{"formula": "CuHg2GaS4", "sg": "I-42m", "xc": "HSE06", "calculated minimum direct band gap [eV]": 1.143}
{"formula": "wurtzite InSb", "sg": "P63mc", "xc": "r2SCAN", "remark": "doubtful: the gap is so narrow that the bands may be crossed or inverted", "calculated minimum direct band gap [eV]": 0.054, "experimental value": "InSb (ZnS type, F-43m): band gap 0.17 eV (298 K)"}
{"formula": "Ga5Al3Se5S3", "sg": "P3m1", "case": "under 4.5 GPa pressure", "xc": "HSE06+D3(BJ)", "calculated minimum direct band gap [eV]": 2.457}
{"formula": "Au2Ga2S3Te", "sg": "C2", "xc": "HSE06", "calculated minimum direct band gap [eV]": 1.617, "hole effective mass (harmonic mean over directions) [m0]": 0.447}
{"formula": "In2Al4P3Sb3", "sg": "P3m1", "case": "ε_biax = -3% in the (0001) plane, all other strains zero", "xc": "SCAN0", "calculated minimum direct band gap [eV]": 1.105}
{"formula": "hafnium oxide (HfO2)", "sg": "Pbcn", "xc": "PBEsol", "calculated minimum direct band gap [eV]": 4.774, "experimental value": "HfO2 (phase not stated): smallest direct gap 5.9 eV"}
{"formula": "chalcopyrite silver aluminum sulfide", "case": "(100)-plane biaxial strain: +1%", "xc": "r2SCAN", "calculated minimum direct band gap [eV]": 2.491, "experimental value": "unstrained AgAlS2 (I-42d): band gap 3.19 eV (single crystal, 300 K, thermoreflectance)"}
{"formula": "As2SO2", "sg": "C2", "case": "+4.5% biaxial strain in the (001) plane, other dimensions held", "xc": "HSE06+D3", "calculated minimum direct band gap [eV]": 3.880, "hole effective mass (harmonic mean over directions) [m0]": 1.212, "energy relative to the unstrained structure [meV/atom]": 16.48, "average in-plane stress (σxx + σyy)/2 (tensile > 0) [GPa]": 2.673}